{"compound": "NaFeO6I", "space_group": "P312", "method": "DFT-r2SCAN", "average volume per atom [Å3/atom]": 12}
{"compound": "La₃NbO₇", "space_group": "Cmcm, #63", "method": "DFT-HSE06", "average volume per atom [Å3/atom]": 15, "measured": "volume 15.01 Å³/atom (diffraction)"}
{"compound": "MgCdZnSe₃", "space_group": "P3m1, #156", "method": "DFT-PBEsol", "average volume per atom [Å3/atom]": 25}
{"compound": "AlGa7C6", "space_group": "Pm", "method": "DFT-PBEsol", "remark": "doubtful: it relaxed to a cell whose proportions differ from the given one's by over 8%", "average volume per atom [Å3/atom]": 12}
{"compound": "Ba₂ThS₆", "space_group": "P4₂/nmc, #137", "method": "DFT-r2SCAN", "average volume per atom [Å3/atom]": 27, "measured": "volume 26.68 Å³/atom (100 K, diffraction)"}
{"compound": "MoFe2B4", "space_group": "Immm", "method": "DFT-PBEsol", "average volume per atom [Å3/atom]": 8, "measured": "volume 8.47 Å³/atom (diffraction)"}
{"compound": "BaSrScTiO₆", "space_group": "F4̄3m, #216", "method": "vdW-DF-cx", "average volume per atom [Å3/atom]": 13}
{"compound": "ScTiNi₆", "space_group": "P4/mmm, #123", "method": "DFT-PBEsol", "average volume per atom [Å3/atom]": 12}
{"compound": "HfAu4Ga", "space_group": "Cmmm", "method": "SevenNet-l3i5 (machine-learned potential)", "average volume per atom [Å3/atom]": 18}
{"compound": "SrCaSi", "space_group": "P4/nmm, #129", "method": "SevenNet-l3i5 (machine-learned potential)", "average volume per atom [Å3/atom]": 31, "measured": "SrCaSi (Pnma): volume 30.63 Å³/atom (diffraction)"}
{"compound": "PtCu₅", "space_group": "C2/m, #12", "method": "DFT-PBEsol", "average volume per atom [Å3/atom]": 12}
{"compound": "NiPt₇Cu", "space_group": "Imm2, #44", "method": "DFT-PBEsol", "average volume per atom [Å3/atom]": 14}
{"compound": "La₃Te₂S", "space_group": "P3̄m1, #164", "method": "SevenNet-0 (machine-learned potential)", "average volume per atom [Å3/atom]": 31}
{"compound": "IrPt₂B₂", "space_group": "C2/m, #12", "method": "DFT-r2SCAN", "average volume per atom [Å3/atom]": 12}
{"compound": "Ta2WTeS5", "space_group": "Cm", "method": "rev-vdW-DF2", "average volume per atom [Å3/atom]": 21}
{"compound": "Ca₂AuCu₄As₃", "space_group": "P4̄m2, #115", "method": "SevenNet-0 (machine-learned potential)", "average volume per atom [Å3/atom]": 18}